First-principles data

Calculations on stannite CZTS with MACE-MPA-0 (machine-learned potential) yield an atomic volume of 20.4 Å^3/atom. Measurements on Cu2ZnSnS4 (I-4) find a volume of 20.02 Å³/atom (293 K, diffraction).

Calculations on Hf$_2$MgCaP$_4$ (space group P4/mmm) ([110]–[001] shear strain: +2.25%) with r2SCAN meta-GGA yield an E(ε) − E(0) of 1.571 meV atom⁻¹ and a shear stress of 1.169 GPa.

With SevenNet-0 (machine-learned potential), we obtain for PbTiBa$_2$O$_6$ (space group P4/mmm) a bulk modulus of 118 GPa.

With non-SCC DFTB (tight binding), we obtain for silica (space group P6$_2$22) ((0001)-plane biaxial strain: -3%) an atomic volume of 12.7 Å^3/atom. In the lab, unstrained SiO2 (P6222) shows a volume of 13.23 Å³/atom (diffraction).